DFT results

orthorhombic Mo2 Ta2 W1 (Fmmm, no. 69) by EAM (force field) => volume per atom 16.5 Å^3/atom
trigonal Cd1 Hg1 Se2 (P3m1, no. 156) by PBE => volume per atom 30.4 Å^3/atom
trigonal N2 Pb1 Si1 (P3m1, no. 156) by PBE+D3(BJ) => volume per atom 15.0 Å^3/atom
cubic Pb3 S4 Sn1 (Pm-3m, no. 221) by r2SCAN => volume per atom 26.2 Å^3/atom
cubic Ni1 Si2 (Fm-3m, no. 225) by PBEsol => volume per atom 13.0 Å^3/atom [measured: volume = 13.17 Å³/atom (diffraction)]
triclinic O12 Se1 Te3 (P-1, no. 2) by PBE => volume per atom 11.9 Å^3/atom
trigonal Al1 Hf2 N2 Sc1 Zr2 (P3m1, no. 156) by SevenNet-l3i5 (machine-learned potential) => volume per atom 16.8 Å^3/atom
zinc blende AgCl by PBE => volume per atom 27.7 Å^3/atom [measured: AgCl (Fm-3m): volume = 21.33 Å³/atom (diffraction)]
rhombohedral Al2 Ga2 In1 P5 (R3m, no. 160) by PET-OMat-S+D3(BJ) (machine-learned potential) => volume per atom 21.2 Å^3/atom
A-Gd2O3 by MACE-MPA-0 (machine-learned potential) => volume per atom 14.4 Å^3/atom [measured: Gd2O3 (Ia-3): volume = 15.70 Å³/atom (diffraction)]
anatase TiO2 (I4_1/amd, no. 141) by MACE-MPA-0 (machine-learned potential) => volume per atom 11.8 Å^3/atom [measured: volume = 11.35 Å³/atom (298 K, diffraction)]
monoclinic C1 Ge2 Si2 Sn1 (Cm, no. 8) by PET-MAD-S 1.6 (machine-learned potential) => volume per atom 18.7 Å^3/atom
trigonal La2 O2 Se1 (P-3m1, no. 164) by PBEsol => volume per atom 20.1 Å^3/atom [measured: volume = 20.44 Å³/atom (diffraction)]
β-GaS by PBE+D3(BJ) => volume per atom 21.6 Å^3/atom [measured: volume = 21.57 Å³/atom (diffraction)]
NiTi (P21/m) by PET-OMat-S (machine-learned potential) => volume per atom 13.7 Å^3/atom [measured: volume = 13.73 Å³/atom (diffraction)]
monoclinic Ca1 Cd4 Sb4 Sr1 (C2/m, no. 12) by PET-MAD-S 1.6 (machine-learned potential) => volume per atom 29.8 Å^3/atom
tetragonal Fe2 Mn1 Ni1 (P4/mmm, no. 123) by MEAM (force field) => volume per atom 11.8 Å^3/atom
pyrite-type RhTe2 by MACE-MPA-0 (machine-learned potential) => volume per atom 23.1 Å^3/atom [measured: volume = 22.27 Å³/atom (diffraction)]
monoclinic Hf1 Te3 (P2_1/m, no. 11) by PBE+D3(BJ) => volume per atom 27.7 Å^3/atom
trigonal Ge3 O8 Ti1 (P3m1, no. 156) by rigid-ion Morse (force field) => volume per atom 21.4 Å^3/atom
MnW3Co2Ni2 (Fmm2) by MACE-MPA-0 (machine-learned potential) => volume per atom 12.7 Å^3/atom
InGa2P3 (Cmc21) by PBE => volume per atom 22.5 Å^3/atom
monoclinic Al4 As6 Ga3 P1 (Cm, no. 8) by GFN1-xTB (tight binding) => volume per atom 22.5 Å^3/atom
orthorhombic In2 N6 Sc3 Y1 (Pmmm, no. 47) by PBEsol => volume per atom 12.2 Å^3/atom